Simulation summary

At the rev-vdW-DF2 level, PbCd3Se3Te [Pmm2] (+3% biaxial strain in the (010) plane) shows a calculated energy band gap of 1.01 eV.

At the HSE06 hybrid DFT level, CaLaPd [Cmcm] shows a calculated energy band gap of 0.00 eV.

At the HSE06 hybrid DFT level, orthorhombic AgHg₂BSe₃S [Pmn2₁, orthorhombic] shows a calculated energy band gap of 1.03 eV.

At the r²SCAN+D4 level, tetragonal Ca₂OTe [P4/nmm, tetragonal] shows a calculated energy band gap of 2.27 eV.

At the PBEsol+U level, CaZnSi [P63/mmc] shows a calculated energy band gap of 0.00 eV.

At the HSE06+D3 level, alpha-As₂Te₃ (ε_biax = -2% in the (001) plane) shows a calculated energy band gap of 0.64 eV. When unstrained As2Te3 (monoclinic, C2/m) is measured, the band gap is 1.0 eV (0 K).

According to HSE06 hybrid DFT, cubic HfTi₃N₄ [Pm-3m, cubic] has a calculated energy band gap of 0.00 eV.

At the r²SCAN+rVV10 level, rhombohedral GaPbS [R-3m, rhombohedral] shows a calculated energy band gap of 0.00 eV.

According to N12, Cd4MgZnSe5Te [Cm] has a calculated energy band gap of 0.77 eV.

According to HSE06 hybrid DFT, trigonal CsCu₃Se₂ [P-3m1, trigonal] has a calculated energy band gap of 2.62 eV.

According to CAM-B3LYP, monoclinic InAl₄As₂Sb₃ [Cm, monoclinic] (uniaxial [010] strain of +2%, laterally clamped) has a calculated energy band gap of 4.26 eV.

According to WC, trigonal Ga₂PAs [P3m1, trigonal] (under +3.38% shear between [11-20] and [1-100]) has a calculated energy band gap of 0.62 eV. Experiment gives unstrained Ga2PAs (alloy, F-43m) a band gap of 2.0 eV (300 K).